Computed values

With vdW-DF2, we obtain for the Zr-Ga compound Zr2Ga (space group I4/mcm, #140) a formation energy per atom of -0.33 eV per atom. In the lab, it shows a formation enthalpy of -160 kJ/mol, or -0.553 eV per atom (give or take 0.022, by direct synthesis calorimetry).

Calculations on RbH2PO4 (space group I-42d, #122) with vdW-DF2 yield a formation energy per atom of -1.82 eV per atom. In experiments on it, the formation enthalpy is -1569.7 kJ/mol (298 K).

Calculations on CoB (cobalt boride) (space group Pnma, #62) with DFT-r2SCAN yield a formation energy per atom of -0.29 eV per atom.

With DFT-PBEsol, we obtain for fluorite CaF2 a formation energy per atom of -3.95 eV per atom. Measurements on CaF2 (Fm-3m) find a formation enthalpy of -1219.6 kJ/mol.

With DFT-PBE, we obtain for tetragonal BiOCl (space group P4/nmm, #129) a formation energy per atom of -1.25 eV per atom. As measured, it has a formation enthalpy of -366.9 kJ/mol (298.15 K).

With LAK, we obtain for D022 NbAl3 a formation energy per atom of -0.51 eV per atom.

With DFT-PBE, we obtain for hemimorphite (Zn4Si2O7(OH)2·H2O) a formation energy per atom of -1.72 eV per atom. Experimentally, it has a formation enthalpy of -3865 kJ/mol for Zn4Si2H4O10, or -2.003 eV/atom (298.15 K, melt solution calorimetry).

With SCAN, we obtain for low-temperature GeS2 (space group Fdd2, #43) a formation energy per atom of -0.38 eV per atom. When GeS2 (phase not stated) is measured, the formation enthalpy is -125.4 kJ/mol (298 K).

Calculations on P2Se5 (space group P21/c, #14) with DFT-PBEsol yield a formation energy per atom of 0.01 eV per atom.

With BEEF-vdW, we obtain for rhombohedral BiI3 a formation energy per atom of -0.49 eV per atom. Experimentally, it has a formation enthalpy of -151 kJ/mol (298 K).

Calculations on TlGaTe2 (thallium gallium telluride) (space group I4/mcm, #140) with r²SCAN0 yield a formation energy per atom of -0.53 eV per atom.

With rVV10, we obtain for CoCr2O4 spinel a formation energy per atom of -1.85 eV per atom. In the lab, CoCr2O4 (Fd-3m) shows a formation enthalpy of -1437.5 kJ/mol, or -2.1284 eV/atom (298.15 K).

With r²SCAN-L, we obtain for perovskite KMgF3 (space group Pm-3m) a formation energy per atom of -3.44 eV per atom.

With revPBE+D3, we obtain for Cs2ZnGe3Te8 (space group P212121, #19) a formation energy per atom of -0.34 eV per atom.

With revTPSS, we obtain for defect chalcopyrite ZnGa2S4 a formation energy per atom of -0.71 eV per atom.

Calculations on NbSbO4 (space group Pna21, #33) with revPBE+D3 yield a formation energy per atom of -2.02 eV per atom.

With PBE+D3, we obtain for Ni2TiIn (space group Fm-3m) a formation energy per atom of -0.38 eV per atom. Experiment gives it a formation enthalpy of -114 kJ/mol (by high-temperature direct reaction calorimetry).

With BEEF-vdW, we obtain for huntite-type GdFe3(BO3)4 a formation energy per atom of -2.12 eV per atom.

Calculations on the Lu-Ag compound LuAg2 (space group I4/mmm, #139) with r²SCAN+rVV10 yield a formation energy per atom of -0.32 eV per atom.

Calculations on olivine Co2SiO4 with LAK yield a formation energy per atom of -2.04 eV per atom. Experiment gives it a formation enthalpy of -1411 kJ/mol (orthorhombic).

With optB86b-vdW, we obtain for Pb2V2O5(SeO3)2 (space group P-1, #2) a formation energy per atom of -1.69 eV per atom.

With DFT-r2SCAN, we obtain for Fe4O5 (space group Cmcm) a formation energy per atom of -1.51 eV per atom.

Calculations on KBH4 (space group P42/nmc) with revPBE+D3 yield a formation energy per atom of -0.41 eV per atom. When KBH4 (Fm-3m) is measured, the formation enthalpy is -54.7 kcal/mol (298 K, solution calorimetry).

With RPBE, we obtain for rocksalt SnTe (space group Fm-3m, #225) a formation energy per atom of -0.26 eV per atom. In the lab, it shows a formation enthalpy of -61.3 kJ/mol (298 K).

Calculations on seligmannite PbCuAsS3 with DFT-r2SCAN yield a formation energy per atom of -0.40 eV per atom.

With DFT-PBEsol, we obtain for CdSb-type ZnSb a formation energy per atom of 0.00 eV per atom. When ZnSb (Pbca) is measured, the formation enthalpy is -15.8 kJ/mol (at 298 K, by drop solution calorimetry).

Calculations on alpha-P4S3 with DFT-HSE06 (remark: it relaxed far from the starting structure) yield a formation energy per atom of -0.18 eV per atom. Measurements on it find a formation enthalpy of -37 kcal/mol (298 K).

With DFT (LDA), we obtain for L12 ThRh3 a formation energy per atom of -0.68 eV per atom. In the lab, it shows a formation enthalpy of -321.7 kJ/mol, or -0.8335 eV/atom (cubic, 298 K).

With LAK, we obtain for jadarite (NaLiHSiB3O8) a formation energy per atom of -2.50 eV per atom.

With HSE06+D3, we obtain for B2 YMg (space group Pm-3m) a formation energy per atom of -0.14 eV per atom. As measured, it has a formation enthalpy of -25.2 kJ/mol (powder).

Calculations on downeyite (SeO2) with revPBE+D3 yield a formation energy per atom of -0.64 eV per atom. Experimentally, it has a formation enthalpy of -225 kJ/mol (298 K).

With DFT-PBE, we obtain for Ag2GeS3 (space group Cmc21, #36) a formation energy per atom of -0.23 eV per atom. Experimentally, it has a formation enthalpy of -198 kJ/mol (298 K, EMF).